formula, space group, system, functional, remark, result, lab value
Fe5B2Si, I4/mcm, -2.4% biaxial strain in the (001) plane, AM05, -, DOS within ~0.4 eV of EF 0.853 states/eV per atom; near-EF spin polarization -41.36 %; highest spin magnetic moment among all atomic sites 1.906 μB, -
tetragonal Al1 Cd1 Ga1 Se4, #82, keeping the ZnGaAlSe4 lattice, PBEsol, -, softest optical mode frequency at q = 0 (negative if unstable) 62.74 cm⁻¹; mean electronic dielectric constant ε∞ 7.516; isotropically averaged refractive index n(λ → ∞) 2.741; optical anisotropy Δn (ne − no) 0.009, -
trigonal Bi1 Mg2 Sb1 Yb1, #156, -, PBE, -, volume 29.3 Å^3/atom, -
trigonal Pb3 S2 Se3 Te1 Zn3, #157, -, HSE06@PBE, -, theoretical bandgap 1.45 eV, -
tetragonal O4 Si1 Zr1, #109, keeping the GeSiO4 lattice, PBEsol, -, mean distance to the closest neighbouring atom 1.722 Å; avg. NN distance at the Zr site (6 neighbors) 1.961 Å, -
tetragonal C2 Ti1 Zr1, #123, -, PBE, -, bulk modulus B 229 GPa, -
orthorhombic Si4 Ta1 Ti3, #47, "under uniaxial strain of +2% in the [001] direction, other dimensions fixed", PET-OMat-S (machine-learned potential), -, "strain energy per atom 4.899 meV/atom; uniaxial stress (+ tensile, − compressive) 5.151 GPa", -
trigonal Cd5 O6 Zn1, #164, "(0001) biaxial strain, ε = +4.5%", HSE03, "doubtful: the step to a band edge, which was taken from another method's bands, may not hold here", theoretical bandgap 0.64 eV, "Cd5 O6 Zn1 (alloy, Fm-3m): band gap 1.09 eV (film, ARPES)"
tetragonal Ba2 O6 Sn1 Zr1, #123, -, PBE, doubtful, hole effective mass mh* harmonically averaged over directions 1.121 m0, -
cubic Ge1 Sn7, #215, -, r2SCAN, -, heat of formation 0.02 eV/atom, -
orthorhombic Al1 In1 N2, #26, "(001) biaxial strain, ε = +1.6%", PET-OMat-S (machine-learned potential), -, softest optical mode frequency at q = 0 (negative if unstable) 94.96 cm⁻¹, -
BaSrHf2O6, P4/mmm, +1% uniaxial strain along [001], CHGNet 0.3.0+D3(BJ) (machine-learned potential), -, volume 14.4 Å^3/atom, -
hexagonal Ga1 In1 S2, #187, P = 1.5 GPa, PET-MAD-S 1.6+D3(BJ) (machine-learned potential), -, volume 22.9 Å^3/atom, -
cubic C4 Si1 Sn3, #215, -, SevenNet-l3i5 (machine-learned potential), -, isotropic shear modulus μ (Hill approximation) 78.53 GPa; Young's modulus (Voigt–Reuss–Hill average) 196.8 GPa; single-crystal elastic constant C11 193.0 GPa; single-crystal elastic constant C12 102.6 GPa; single-crystal elastic constant C44 113.7 GPa; isotropic Poisson ratio (VRH) 0.253, -
monoclinic Fe1 Mn1 Ni3 Pd3, #10, -, LDA, -, DOS within ~0.2 eV of EF 0.763 states/eV per atom; near-EF spin polarization -33.68 %; highest spin magnetic moment among all atomic sites 3.426 μB, -
hexagonal Te1 Y1, #187, "(0001) in-plane biaxial strain of +2.25%, no out-of-plane cell relaxation", MACE-MPA-0 (machine-learned potential), without LO-TO splitting, highest optical phonon frequency at Γ 125 cm⁻¹, -